First-principles data

As measured, Cs3CrF7 (P4/mbm) has a volume of 19.99 Å³/atom (diffraction).
Q: What does PBE+U give for Cs3CrF7 in P4/mbm?
A: The mean atomic volume is 21.3 A^3/atom.

Task: estimate the DFT-PBEsol result for TiMoN$_{2}$ in P6$_{3}$/mmc, no. 194 (-2% biaxial strain in the (0001) plane).
Answer: mean atomic volume 9.3 A^3/atom

Task: estimate the EAM (force field) result for AuAg in Pmmn.
Answer: mean atomic volume 16.8 A^3/atom

Q: What does DFT (LDA) give for ScAlN2 in R-3m?
A: The mean atomic volume is 9.5 A^3/atom.

Experimentally, YNiSb (F-43m) has a volume of 20.96 Å³/atom (diffraction).
Q: What does MACE-MPA-0 (machine-learned potential) give for half-Heusler YNiSb?
A: The mean atomic volume is 21.6 A^3/atom.

Experimentally, BN (F-43m) has a volume of 5.91 Å³/atom (diffraction).
Task: estimate the PBEsol+D3(BJ) result for BN in F-43m.
Answer: mean atomic volume 5.8 A^3/atom

Q: What does SevenNet-0 (machine-learned potential) give for RuVO$_{4}$ in Cmmm, no. 65 (-0.5% biaxial strain in the (001) plane) (remark: doubtful: it relaxed to a cell whose proportions differ from the given one's by over 8%)?
A: The mean atomic volume is 10.5 A^3/atom.

Q: What does DFT (LDA) give for SiGe in Imm2, no. 44?
A: The mean atomic volume is 20.6 A^3/atom.

Task: estimate the DFT-r2SCAN result for ZrTi$_{2}$N$_{3}$ in Immm, no. 71.
Answer: mean atomic volume 10.5 A^3/atom

In experiments on unstrained BaGe (Cmcm), the volume is 32.45 Å³/atom (diffraction).
Q: What does DFT-PBEsol give for BaGe in Cmcm (+2% uniaxial strain along [001])?
A: The mean atomic volume is 32.3 A^3/atom.

Task: estimate the r2SCAN+D3(BJ) result for Sn$_{2}$S$_{3}$Se in P3m1, no. 156.
Answer: mean atomic volume 23.8 A^3/atom

In experiments on Cu (Fm-3m), the volume is 11.81 Å³/atom (diffraction).
Task: estimate the DFT (LDA) result for Cu in Fm-3m.
Answer: mean atomic volume 11.0 A^3/atom

Task: estimate the MACE-MPA-0 (machine-learned potential) result for Co3Ni2Si10 in C2/m (-1.2% biaxial strain in the (001) plane).
Answer: mean atomic volume 13.0 A^3/atom

Q: What does DFT-PBEsol give for MoTi$_{3}$Ge$_{4}$ in R3, no. 146?
A: The mean atomic volume is 15.6 A^3/atom.

Q: What does DFT-PBE give for CuPt-ordered GaAlAs$_{2}$ (-2.25% uniaxial strain along [0001])?
A: The mean atomic volume is 23.5 A^3/atom.

Task: estimate the DFT-r2SCAN result for BaAl$_{2}$SnO$_{6}$ in R32, no. 155.
Answer: mean atomic volume 11.0 A^3/atom

Task: estimate the DFT-PBEsol result for Pt$_{2}$InP in Pmn2$_{1}$, no. 31 (-2% uniaxial strain along [001]).
Answer: mean atomic volume 16.8 A^3/atom

Q: What does DFT-PBEsol give for Ag$_{3}$Al$_{3}$AuSb in Pmm2, no. 25?
A: The mean atomic volume is 18.2 A^3/atom.

Task: estimate the DFT (LDA) result for Pb3SnSeTe3 in P4/mmm (-0.5% uniaxial strain along [110]).
Answer: mean atomic volume 30.3 A^3/atom

Q: What does PET-OMat-S (machine-learned potential) give for GaAlNP in P3m1, no. 156?
A: The mean atomic volume is 15.4 A^3/atom.

Task: estimate the revPBE+D3 result for Mg$_{6}$CdZnS$_{8}$ in Cmmm, no. 65.
Answer: mean atomic volume 18.1 A^3/atom

Task: estimate the GFN1-xTB (tight binding) result for Si$_{2}$CGe in P3m1, no. 156 (+0.5% biaxial strain in the (0001) plane).
Answer: mean atomic volume 16.7 A^3/atom

Experiment gives CuAlO2 (P63/mmc) a volume of 9.99 Å³/atom (diffraction).
Q: What does DFT-PBEsol give for 2H-CuAlO$_{2}$?
A: The mean atomic volume is 9.9 A^3/atom.

Task: estimate the DFT-r2SCAN result for HfZr$_{3}$Ti$_{2}$N$_{6}$ in Cm, no. 8.
Answer: mean atomic volume 11.2 A^3/atom